Task: estimate the PET-OMat-S (machine-learned potential) result for In3Ga2Al2P7 (space group R3m).
Answer: shear modulus (VRH average) 37.93 GPa, Young's modulus E in the Hill approximation 96.09 GPa, C11 123.8 GPa, C12 42.95 GPa, C13 35.71 GPa and C33 141.9 GPa

Q: What does PBE+D3(BJ) give for SnHfS₄ (space group P3̄m1)?
A: The shear modulus (VRH average) is 25.51 GPa, the Young's modulus E in the Hill approximation is 62.53 GPa, the C11 is 137.2 GPa, the C12 is 30.24 GPa and the C13 is 10.24 GPa.

Q: What does PET-MAD-S 1.6 (machine-learned potential) give for SnSiC₂ (space group P3m1) (ordered P3m1 structure with 38% unlike-atom pairs)?
A: The shear modulus (VRH average) is 119.8 GPa, the Young's modulus E in the Hill approximation is 292.1 GPa, the C11 is 340.4 GPa, the C12 is 104.1 GPa, the C13 is 63.61 GPa and the C33 is 419.2 GPa.

Q: What does MACE-MPA-0 (machine-learned potential) give for Sn₂ZrBa₃O₉ (space group P4/mmm)?
A: The shear modulus (VRH average) is 82.36 GPa, the Young's modulus E in the Hill approximation is 205.9 GPa, the C11 is 254.0 GPa, the C12 is 76.47 GPa, the C13 is 78.70 GPa and the C33 is 259.2 GPa.

Task: estimate the PET-OMat-S (machine-learned potential) result for Al₅In₃P₈ (space group Cm).
Answer: shear modulus (VRH average) 40.26 GPa and Young's modulus E in the Hill approximation 102.0 GPa

Task: estimate the PBE result for diamond cubic Si (space group Fd3̄m).
Answer: shear modulus (VRH average) 64.28 GPa, Young's modulus E in the Hill approximation 154.8 GPa, C11 153.3 GPa, C12 54.15 GPa and C44 76.46 GPa
In the lab, it shows a shear modulus of 64.1 GPa, a Young's modulus of 165 GPa (bulk), a C11 of 165.7 GPa (single crystal, 298 K, adiabatic), a C12 of 63.9 GPa (diamond cubic, single crystal, 300 K, picosecond acoustics phonon imaging) and a C44 of 79.6 GPa (single crystal, 298 K, adiabatic).

Task: estimate the MACE-MPA-0 (machine-learned potential) result for Ge₂Pb₃C₃Sn₂ (space group P3m1).
Answer: shear modulus (VRH average) 13.37 GPa, Young's modulus E in the Hill approximation 37.39 GPa, C11 97.72 GPa, C12 51.26 GPa, C13 42.75 GPa and C33 83.36 GPa

Q: What does PET-OMat-S (machine-learned potential) give for Ni₆FeMn (space group P4/mmm)?
A: The shear modulus (VRH average) is 93.25 GPa, the Young's modulus E in the Hill approximation is 236.5 GPa, the C11 is 242.5 GPa, the C12 is 131.8 GPa, the C13 is 134.7 GPa and the C33 is 242.9 GPa.

Q: What does r²SCAN give for InSc₃N₄ (space group C2/m)?
A: The shear modulus (VRH average) is 138.9 GPa, the Young's modulus E in the Hill approximation is 339.9 GPa, the ν_H is 0.223, the longitudinal wave speed c_L in a polycrystal is 8.508 km s⁻¹ and the isotropic aggregate V_S is 5.077 km s⁻¹.

Task: estimate the EAM (force field) result for CuAgAl₂ (space group P6̄m2) (remark: doubtful: it relaxed to a cell whose proportions differ from the given one's by over 8%).
Answer: shear modulus (VRH average) 30.33 GPa, Young's modulus E in the Hill approximation 83.03 GPa, C11 168.1 GPa, C12 99.33 GPa, C13 72.12 GPa and C33 139.6 GPa

Q: What does MACE-MPA-0 (machine-learned potential) give for Pt₃Co₅SiGe₃ (space group P3m1)?
A: The shear modulus (VRH average) is 32.05 GPa, the Young's modulus E in the Hill approximation is 90.95 GPa, the C11 is 272.3 GPa, the C12 is 214.8 GPa, the C13 is 144.2 GPa and the C33 is 198.6 GPa.

Q: What does r²SCAN give for rocksalt MgO?
A: The shear modulus (VRH average) is 138.5 GPa, the Young's modulus E in the Hill approximation is 327.1 GPa, the ν_H is 0.181, the longitudinal wave speed c_L in a polycrystal is 9.901 km s⁻¹, the isotropic aggregate V_S is 6.179 km s⁻¹ and the Debye temperature from elastic constants is 966.4 K.
Experiment gives MgO (Fm-3m) a shear modulus of 130 GPa (periclase, 298 K), a Young's modulus of 294.7 GPa (ceramic, 298 K, density 3.506 g/cm3), a Poisson's ratio of 0.18 (298 K), a longitudinal speed of sound of 9.7 km/s (periclase, 298 K, isotropic aggregate (VRH)), a transverse speed of sound of 6.03 km/s and a Debye temperature of 946 K (periclase, single crystal).

Q: What does PET-OMat-S (machine-learned potential) give for Pd₅Hf (space group F4̄3m)?
A: The shear modulus (VRH average) is 57.01 GPa, the Young's modulus E in the Hill approximation is 153.3 GPa, the C11 is 229.7 GPa, the C12 is 131.0 GPa and the C44 is 62.78 GPa.

Task: estimate the PET-OMat-S (machine-learned potential) result for Fe₃B (space group Cmcm).
Answer: shear modulus (VRH average) 104.3 GPa, Young's modulus E in the Hill approximation 258.9 GPa, ν_H 0.242, longitudinal wave speed c_L in a polycrystal 6.338 km s⁻¹, isotropic aggregate V_S 3.699 km s⁻¹ and Debye temperature from elastic constants 572.4 K
In the lab, Fe3B (amorphous) shows a Young's modulus of 175.5 GPa (293 K) and a Poisson's ratio of 0.32 (293 K).

Q: What does LDA give for FeMn₂Sb (space group F4̄3m)?
A: The shear modulus (VRH average) is 87.10 GPa, the Young's modulus E in the Hill approximation is 231.5 GPa, the C11 is 294.3 GPa, the C12 is 191.7 GPa, the C44 is 124.2 GPa and the ν_H is 0.329.

Q: What does MACE-MPA-0 (machine-learned potential) give for Al₃As₂Sb (space group P3m1)?
A: The shear modulus (VRH average) is 29.27 GPa, the Young's modulus E in the Hill approximation is 76.67 GPa, the C11 is 111.2 GPa, the C12 is 45.44 GPa, the C13 is 41.94 GPa and the C33 is 123.8 GPa.

Task: estimate the PBEsol result for PbTiBa₂O₆ (space group P4/mmm).
Answer: shear modulus (VRH average) 85.97 GPa, Young's modulus E in the Hill approximation 214.9 GPa, C11 267.0 GPa, C12 83.80 GPa and C13 80.81 GPa

Q: What does PBEsol give for BiTiSc₂O₆ (space group R3)?
A: The shear modulus (VRH average) is 57.46 GPa, the Young's modulus E in the Hill approximation is 153.1 GPa, the C11 is 261.7 GPa, the C12 is 145.0 GPa, the C13 is 107.8 GPa and the C33 is 172.6 GPa.

Task: estimate the PBEsol result for AlInP₂ (space group P4̄m2) (keeping the GaAlP₂ lattice).
Answer: shear modulus (VRH average) 33.62 GPa, Young's modulus E in the Hill approximation 92.34 GPa, C11 178.8 GPa, C12 82.15 GPa and C13 107.0 GPa

Q: What does PET-MAD-S 1.6+D3(BJ) (machine-learned potential) give for Al2SeS (space group P63mc)?
A: The shear modulus (VRH average) is 19.10 GPa, the Young's modulus E in the Hill approximation is 48.16 GPa, the C11 is 108.8 GPa, the C12 is 30.71 GPa, the C13 is 10.60 GPa and the C33 is 34.44 GPa.

Task: estimate the PET-OMat-S (machine-learned potential) result for FeCo3 (space group C2/m).
Answer: shear modulus (VRH average) 75.50 GPa, Young's modulus E in the Hill approximation 198.1 GPa, ν_H 0.312, longitudinal wave speed c_L in a polycrystal 5.630 km s⁻¹, isotropic aggregate V_S 2.943 km s⁻¹ and Debye temperature from elastic constants 439.7 K

Task: estimate the SevenNet-0 (machine-learned potential) result for Ga₄ZnCdO₈ (space group C2/m).
Answer: shear modulus (VRH average) 61.55 GPa and Young's modulus E in the Hill approximation 165.2 GPa

Q: What does EAM (force field) give for Ni₃Au₃Fe₂ (space group Pmmm)?
A: The shear modulus (VRH average) is 30.58 GPa and the Young's modulus E in the Hill approximation is 85.34 GPa.

Task: estimate the PET-OMat-S (machine-learned potential) result for Al₄SbAs₃ (space group Pmm2).
Answer: shear modulus (VRH average) 36.52 GPa, Young's modulus E in the Hill approximation 91.58 GPa, ν_H 0.254, H_V (empirical estimate) 5.514 GPa, longitudinal wave speed c_L in a polycrystal 5.427 km s⁻¹ and isotropic aggregate V_S 3.117 km s⁻¹

Task: estimate the PET-OMAD-S (machine-learned potential) result for zinc-blende InP (space group F-43m).
Answer: shear modulus (VRH average) 31.61 GPa, Young's modulus E in the Hill approximation 81.32 GPa and relative energy vs. the wurtzite polymorph -3.19 meV per atom
Measurements on it find a shear modulus of 36.5 GPa (zincblende, isotropic polycrystal average) and a Young's modulus of 86 GPa.

Q: What does PET-OMat-S (machine-learned potential) give for MnMgTe₂ (space group P3m1)?
A: The shear modulus (VRH average) is 11.50 GPa, the Young's modulus E in the Hill approximation is 31.21 GPa, the C11 is 53.77 GPa, the C12 is 31.61 GPa, the C13 is 25.05 GPa and the C33 is 56.38 GPa.

Task: estimate the MACE-MPA-0 (machine-learned potential) result for Cu₃AgPt₂ (space group Pm).
Answer: shear modulus (VRH average) 54.94 GPa, Young's modulus E in the Hill approximation 148.4 GPa, ν_H 0.350, longitudinal wave speed c_L in a polycrystal 4.232 km s⁻¹, isotropic aggregate V_S 2.031 km s⁻¹ and Debye temperature from elastic constants 280.1 K

Q: What does SevenNet-l3i5 (machine-learned potential) give for InGaP2 (space group P-4m2)?
A: The shear modulus (VRH average) is 36.54 GPa, the Young's modulus E in the Hill approximation is 91.97 GPa, the C11 is 117.4 GPa, the C12 is 29.04 GPa, the C13 is 45.07 GPa and the C33 is 98.47 GPa.

Task: estimate the MACE-MPA-0+D3(BJ) (machine-learned potential) result for Lu2InGaO6 (space group P-3m1).
Answer: shear modulus (VRH average) 23.69 GPa, Young's modulus E in the Hill approximation 67.54 GPa, C11 228.0 GPa, C12 221.4 GPa, C13 77.63 GPa and C33 203.4 GPa

Task: estimate the PET-OMAD-S (machine-learned potential) result for SnSi₄CGe₄ (space group R3m).
Answer: shear modulus (VRH average) 35.90 GPa, Young's modulus E in the Hill approximation 93.33 GPa, C11 117.8 GPa, C12 54.09 GPa, C13 48.88 GPa and C33 166.4 GPa

Task: estimate the PET-OMAD-S+D3(BJ) (machine-learned potential) result for Ga3As2Bi (space group I-4m2).
Answer: shear modulus (VRH average) 28.04 GPa, Young's modulus E in the Hill approximation 72.35 GPa, C11 100.1 GPa, C12 26.79 GPa, C13 44.86 GPa and C33 84.14 GPa

Task: estimate the PET-OMat-S (machine-learned potential) result for Cd₂SSe (space group P3m1).
Answer: shear modulus (VRH average) 16.05 GPa, Young's modulus E in the Hill approximation 43.38 GPa, C11 70.69 GPa, C12 40.42 GPa, C13 33.63 GPa and C33 80.27 GPa